Calculated properties

| formula | symmetry | system | method | result | experiment |
|---|---|---|---|---|---|
| copper zinc silicon sulfide (Cu2ZnSiS4) | #7 | - | r2SCAN | V/N 18 Å^3/atom | Cu2ZnSiS4 (Pmn21): volume 18.26 Å³/atom (296 K, diffraction) |
| CdAg2GeSe4 | #7 | temperature: 300 | Boltzmann equation in r2SCAN+rVV10 | mean phonon Γ/ω (r2SCAN+vdW, 300 K) 11.5 % | - |
| SnBi4Te7 | #164 | - | HSE06 | computed smallest valence-to-conduction band separation at the same k-point 0.81 eV; computed energy gap including spin-orbit interaction 0.00 eV | - |
| Pr2PbSe4 (211) surface | #122 | - | r2SCAN | surface energy 0.6 J/m² | - |